Calculated properties

Calculations on a 2D slab of epsilon-InSe (P-6m2) (N = 2 layers) with PET-OMAD-S+D3(BJ) (machine-learned potential) yield a cleavage energy of 0.51 J/m².
Calculations on the (11-20) surface of HgZnS2 (P3m1) (7.9 Å film) with PET-OMat-S (machine-learned potential) yield an E_surf of 0.17 J/m².
With DFT (r2SCAN), we obtain for TiSiN2O(010) surface (Cc) (thickness t = 5.8 Å) (remark: doubtful: it includes the strain energy of another functional's geometry) an E_surf of 1.66 J/m².
With DFT (r2SCAN), we obtain for a neutral Cu-on-Co antisite in CoCuAl2 (P4/mmm) (32-atom cell) an electronic density of states near the Fermi level (within about 0.4 eV) of 0.375 states/eV per atom.
Calculations on Ta3Si2Ge4 (C2) with DFT-PBEsol yield an average distance from Si to its 14 nearest neighbors of 2.900 angstrom and an average distance from Ge to its 14 nearest neighbors of 2.905 angstrom.
With DFT-PBEsol, we obtain for Nb substituting for Ti in Mg2TiSiO6 (R3) (1 in 4) (remark: doubtful) a substitution energy of 2.53 eV.
Calculations on Fe2SeTe (P-6m2) with DFT-PBEsol yield a magnetization M of 0.84 Bohr magnetons per atom.
Calculations on neutral V_Nb in ilmenite NaNbO3 (40 atoms per supercell, pure elements as reference) with DFT-PBEsol yield an energy of formation of 17.48 eV.
Calculations on InAl4P3As2 (R3m) with DFT-PBE yield a lowest q = 0 optical phonon frequency ν_opt (minus sign if imaginary) of 48.57 cm^-1.
Experiment gives bulk SiO2 (P42/mnm) an optical gap of 8.75 eV (single crystal, 290 K, optical absorption threshold). With PBE+D3(BJ), we obtain for a (110) slab of stishovite (SiO2) (thickness t = 5.9 Å) a calculated lowest direct band-gap energy E_dir of 4.028 eV.
With DFT-PBE, we obtain for Al_Ge (site 3 of 3) in Ge3Si5 (P3m1) (site fraction 1/12) a substitution energy of 0.53 eV.
Calculations on Ti_Mo in LiMoC2 (R-3m) (site fraction 1/7) with DFT-PBEsol yield a substitution energy of -0.21 eV.
Calculations on InGaAlAs3 (P1) with DFT-PBE yield a calculated largest gap near EF of 0.218 eV and a calculated energy gap between occupied and unoccupied states of 0.218 eV.
Calculations on SiGeC2(100) surface (P-4m2) (H-terminated 7.9 Å slab) with DFT (LDA) yield a calculated lowest direct band-gap energy E_dir of 2.177 eV.
Calculations on a (110)-oriented film of CsI (around 11 angstroms thick, outermost cesium swapped out for rubidium) with HSEsol yield a calculated lowest direct band-gap energy E_dir of 4.274 eV.
With EAM (force field), we obtain for CuAl4 (C2/m) (remark: without LO-TO splitting) a highest phonon wavenumber at q = 0 (without LO–TO splitting) of 380 cm^-1.
Calculations on the (010) surface of HfVO4 (Cmmm) (10.0 Å film) with DFT-PBE (remark: doubtful) yield an electronic density of states near the Fermi level (within about 0.2 eV) of 0.344 states/eV per atom and a spin polarization near the Fermi level of 100 %.
With DFT-PBEsol, we obtain for PdAuCuSn2(11-20) surface (P3m1) (thickness t = 4.4 Å) a calculated band gap of 0.00 eV.
With PET-OMat-S (machine-learned potential), we obtain for LaFeSi(100) surface (P4/nmm) (thickness t = 4.0 Å) an E_surf of 1.21 J/m².
Experiment gives undoped GaN (hexagonal, P63mc) a band gap of 3.4 eV. With DFT-PBEsol, we obtain for Cd_Ga in wurtzite GaN (P6_3mc) (site fraction 1/18) (remark: doubtful: the moment doesn't fit the electron count, so bands are partly filled on this k-mesh) a calculated largest gap near EF of 1.547 eV and a calculated energy gap between occupied and unoccupied states of 0.000 eV.
Calculations on TaAl12(001) surface (Im-3) (thickness t = 7.7 Å) with DFT-PBE yield a mean distance to the closest neighbouring atom of 2.722 angstrom, a slab thickness d between the centres of the outermost atoms of 6.437 angstrom and a shortest nearest-neighbor distance of 2.665 angstrom.
With WC, we obtain for rhombohedral Al4C3(11-20) surface (thickness t = 5.0 Å) an IP of 4.60 eV.
Calculations on Cd4TeS3 (P-43m) with DFT-PBEsol yield an average volume per atom of 27.0 Å³/atom.
In experiments on FeTe (P4/nmm), the work function is 4.43 eV (film, 10 layers, (001) face, UPS). Calculations on a sheet of tetragonal FeTe (P4/nmm) (4 layers) with DFT-PBEsol yield an electron work function of 4.31 eV.